Calculated properties

When NaPuCO₅ (No. 194) (+3.6% (112̄0) biaxial strain) is calculated with r²SCAN (remark: doubtful), the average electron effective mass is 5.32 m0. We ran TM on TaRh (P4/mmm) and found that its V/N is 16 A^3/atom. We ran r²SCAN on gamma-ZrH (No. 131) (remark: doubtful) and found that its mean Fermi velocity ⟨vF⟩ is 3.455 10⁵ m/s. We ran PBE0 on GdBi₂O₄Cl (No. 123) and found that its largest on-site spin moment is 6.902 μB. When NaLaZr₂O₆ (No. 146) is calculated with revTPSS, the computed direct band gap is 4.154 eV. We ran PBEsol+U on PtGe₃SSe₃ (No. 8) and found that its V/N is 22 A^3/atom. When LiSeAsO (No. 8) is calculated with optPBE-vdW, the enthalpy of formation is -1.0 eV/atom. When C₄H₆N₂O₄ (No. 2) (pressure: 3 GPa) is calculated with rVV10, the V/N is 8 A^3/atom. As measured, C4H6N2O4 (P-1) at ambient pressure has a volume of 9.08 Å³/atom (150 K, diffraction). When CoNi5O8 (F-43m) (+2% biaxial strain in the (111) plane, other dimensions held) is calculated with PBEsol (remark: doubtful), the magnetic moment per atom is 0.0 μ_B/atom. We ran PET-OMat-S (machine-learned potential) on Au2CdGeS4 (Pmn21) and found that its enthalpy of formation is -0.2 eV/atom. We ran PBEsol+SOC on Ti₂Mn₂VFeAl₂ (No. 115) (remark: doubtful) and found that its average DOS within approximately ±0.2 eV of the Fermi level is 1.148 states/eV per atom, its largest on-site spin moment is 2.476 μB and its highest atom-resolved orbital moment mL in absolute value is 0.059 μB. We ran SevenNet-0 (machine-learned potential) on K₂VFCl₄ (No. 123) and found that its lowest optical phonon frequency at Γ (imaginary shown as negative) is -117.7 1/cm. When Na2Fe2OSe2 (I4/mmm) (spins up-down-up-down) is calculated with PBEsol, the average nearest-neighbor distance is 2.350 angstrom. We ran PET-OMat-S (machine-learned potential) on Fe₂GaC (No. 187) (-2% (101̄0) biaxial strain) (remark: doubtful) and found that its E_strained − E_unstrained is 7.642 meV atom⁻¹ and its direction-averaged in-plane stress σip (positive for tension) is -5.891 GPa. We ran HSE06 on Mg3NbAu4 (P4/mmm) (+2% biaxial strain in the (001) plane) and found that its V/N is 18 A^3/atom. We ran BEEF-vdW on Ge₂H₁₂B₂N₂ (No. 14) and found that its average electron effective mass is 0.99 m0.